Computed values

With DFT (PBE), we obtain for substitutional Mo on the Nb site in A15 Nb3Ge (#223) (1/24 substitution) (remark: doubtful) a density of states N(E) averaged over approximately E_F ± 0.4 eV of 0.984 states/eV per atom.
Calculations on NaBiO2 (#11) with r2SCAN meta-GGA yield a heat of formation of -1.34 eV per atom.
Calculations on a two-dimensional crystal of ZnGeCl6 with WC (remark: doubtful) yield a calculated widest gap in the density of states around E_F of 2.817 eV.
With DFT (PBEsol), we obtain for Ni2In3 (#164) a cell volume per atom of 17.2 Å3/atom. Measurements on it find a volume of 17.65 Å³/atom (diffraction).
With DFT (PBEsol), we obtain for the (11-20) Li2F surface (#164) (5.8-Å-thick slab) a density of states N(E) averaged over approximately E_F ± 0.2 eV of 0.146 states/eV per atom.
With PBE+rVV10L, we obtain for a sheet of 3R-WS2 (R3m) (2 layers) a calculated direct band gap of 1.792 eV. Experiment gives bulk WS2 (3R, R3m) a smallest direct gap of 2.06 eV (77 K, A exciton transition energy, exciton binding not added).
Calculations on a (001)-oriented surface of galena (PbS) (14.9-Å-thick slab) with DFT-LDA (remark: doubtful: it includes the strain energy of another functional's geometry) yield a surface energy γ of 0.34 J/m^2.
Calculations on the (110) Cs2PtH3F3 surface (#42) (6.2-Å-thick slab) with r2SCAN meta-GGA yield a CBM depth below vacuum of 2.47 eV.
With DFT (PBE), we obtain for a neutral Si vacancy (site 3 of 4) in TiTaSi4 (#38) (30-atom supercell) a density of states N(E) averaged over approximately E_F ± 0.4 eV of 0.314 states/eV per atom.
With EAM (force field), we obtain for the (111) antifluorite Mg2Pb surface (15.9-Å-thick slab) a surface energy γ of 0.27 J/m^2.
With r2SCAN+D3(BJ), we obtain for a two-dimensional crystal of HfPtS2Se2 (#6) (1L) (remark: doubtful) a CBM depth below vacuum of 5.20 eV.
Calculations on the (001) monoclinic ZrO2 surface (5.2-Å-thick slab) with DFT (PBEsol) yield a CBM depth below vacuum of 3.17 eV. In the lab, ZrO2 (phase not stated) shows an electron affinity of 2.4 eV.
With DFT (PBEsol), we obtain for a neutral Cu vacancy in RuCuAl4 (#166) (pure-element reservoirs, 24-atom supercell) an E_f of 1.15 eV.
Calculations on a neutral Zn vacancy in ZnAl2Se4 (#82) (pure-element reservoirs, 35-atom supercell) with r2SCAN meta-GGA yield an E_f of 3.74 eV.
Calculations on the (001) TiO2-II surface (#60) (4.9-Å-thick slab) with MACE-MPA-0 (machine-learned potential) yield a surface energy γ of 0.66 J/m^2. As measured, TiO2 (rutile, P42/mnm) has a mean surface energy of 2.2 J/m² (anhydrous surface).
Calculations on a neutral Si vacancy in Si4GeC3 (P-43m) (32-atom cell) with DFT (PBE) (remark: doubtful) yield a density of states N(E) averaged over approximately E_F ± 0.4 eV of 0.137 states/eV per atom.
Calculations on the (001) LiCoAs surface (#129) (6.1-Å-thick slab) with DFT (PBEsol) yield a density of states N(E) averaged over approximately E_F ± 0.2 eV of 0.786 states/eV per atom.
With HSE06 hybrid DFT, we obtain for a neutral Al vacancy in rhombohedral BiAlO3 (40-atom supercell) a calculated widest gap in the density of states around E_F of 2.889 eV and a calculated HOMO-LUMO gap of 0.000 eV.
With HSEsol, we obtain for the (110) α-SnS surface (7.6-Å-thick slab) an IP of 5.64 eV. As measured, SnS (Pnma) has an ionisation energy of 4.71 eV (single crystal, 300 K, XPS).
Calculations on the (0001) surface of C40 NbSi2 (P6422) (8.8 Å film) with revPBE yield a work function Φ of 3.86 eV. Experimentally, NbSi2 (P6222) has a work function of 4.34 eV.
Calculations on a neutral Si vacancy (site 7 of 8) in GeSi4 (#8) (30-atom supercell) with DFT (PBE) yield a mean outward displacement of first-shell atoms from the defect site of -0.200 Å and a maximum change in position of a host atom of 0.337 Å.
Calculations on substitutional As on the Si site (next to 4 Si) in Ge2Si5C (#82) (1/20 substitution) with MACE-MPA-0 (machine-learned potential) yield a substitution energy of -0.20 eV.
Calculations on a neutral S interstitial in Mo2S3Se (#156) (pure-element reservoirs, 24-atom supercell) with PET-OMat-S+D3(BJ) (machine-learned potential) yield an E_f of 2.43 eV.
Calculations on the (010) GaAl3As3Sb surface (#8) (10.2-Å-thick slab) with DFT-LDA yield a CBM depth below vacuum of 4.68 eV.
Calculations on the (100) D022 ZrAl3 surface (#139) (4.0-Å-thick slab) with r2SCAN meta-GGA yield a density of states N(E) averaged over approximately E_F ± 0.2 eV of 0.954 states/eV per atom.
With DFT (PBEsol), we obtain for the (111) Cs2GeCl6 surface (#225) (11.8-Å-thick slab) a surface energy γ of 0.07 J/m^2.
Calculations on the (0001) ilmenite-type NiTiO3 surface (9.0-Å-thick slab) with DFT (PBEsol) (remark: not the ground state) yield an IP of 6.95 eV.
With r2SCAN meta-GGA, we obtain for the (001) Ni3Al4 surface (#12) (9.1-Å-thick slab) a work function Φ of 4.50 eV.
With HSE06@PBE, we obtain for a neutral Ga-on-Al antisite (next to 1 As and 3 P) in GaAl2PAs2 (P3m1) (24-atom cell) a calculated widest gap in the density of states around E_F of 1.941 eV and a calculated HOMO-LUMO gap of 1.941 eV.
Calculations on the (010) surface of ThWB4 (Cmmm) (4.8 Å film) with r2SCAN+SOC yield a work function Φ of 3.26 eV.
Calculations on neutral antisite S on the Hg sublattice in CdHgZn2S4 (#160) (32-atom supercell) with DFT (PBEsol) yield a mean outward displacement of first-shell atoms from the defect site of -0.079 Å and a maximum change in position of a host atom of 0.718 Å.
Calculations on the (010) TiSi surface (#65) (12.5-Å-thick slab) with r2SCAN meta-GGA (remark: doubtful: it includes the strain energy of another functional's geometry) yield a surface energy γ of 1.17 J/m^2.